Computed values

We ran DFT-LDA on NaLaRuH6 in F-43m, #216 and found that its electron effective mass is 0.69 m₀. We ran r2SCAN+D3(BJ) on CaGeO3 perovskite in Pnma (+1% uniaxial strain along [001], other dimensions held) and found that its strain energy is 1.123 meV per atom and its uniaxial stress (tension positive) is 3.489 GPa. When Sr2AsBr in R-3m, #166 is calculated with vdW-DF-cx, the calculated lowest direct bandgap is 1.374 eV. We ran DFT-LDA on KNaTeCl6 in P312 (remark: doubtful) and found that its hole effective mass (harmonic mean over directions) is 3.412 m₀. When MnV2O4 in Fd-3m (on the lattice of ZnV2O4) is calculated with DFT (PBEsol) (remark: without LO-TO splitting), the highest optical phonon frequency at Γ is 646 cm⁻¹. When KTlO2 in P-3m1, #164 is calculated with DFT (r2SCAN), the atomic volume is 16 Å^3/atom. We ran DFT (PBEsol) on GaSbAs2 in R-3m (on the lattice of GaAlAs2) and found that its mean NN distance is 2.603 angstrom and its avg. NN distance at the Sb site (6 neighbors) is 2.731 angstrom. When Bi4SeTe5 in R-3m, #166 (-0.8% uniaxial deformation along [1-100]) is calculated with hybrid DFT (HSE06), the calculated lowest direct bandgap is 0.718 eV. When TiIrGe in P-6m2, #187 (+1.5% uniaxial deformation along [0001]) is calculated with PET-OMat-S (machine-learned potential), the atomic volume is 15 Å^3/atom. We ran DFT (PBEsol) on Cs2ZnF5 in P4/mmm, #123 ((001) plane strained biaxially by +2%) and found that its atomic volume is 22 Å^3/atom. When AlN (aluminium nitride) (+0.5% uniaxial deformation along [0001]) is calculated with MEAM (force field), the atomic volume is 10 Å^3/atom. Measurements on unstrained AlN (P63mc) find a volume of 10.43 Å³/atom (diffraction). We ran LAK on Sc3AuIn2 in P4/mmm, #123 and found that its atomic volume is 22 Å^3/atom. When Zn6S3Se2Te in P31m, #157 is calculated with DFT (r2SCAN), the atomic volume is 22 Å^3/atom. We ran DFT (r2SCAN) on CeOsSi3 in I4mm, #107 and found that its theoretical density is 7.843 g/cm³, its mean NN distance is 2.488 angstrom, its length of lattice vector a is 4.193 angstrom, its length of lattice vector c is 9.984 angstrom and its avg. NN distance at the Ce site (17 neighbors) is 3.246 angstrom. We ran DFT (r2SCAN) on InGaAlAs3 in Imm2, #44 and found that its calculated lowest direct bandgap is 0.967 eV. We ran DFT (r2SCAN) on LaLuScCu3 in I4/mmm, #139 and found that its DOS within ~0.4 eV of EF is 0.740 states/eV per atom.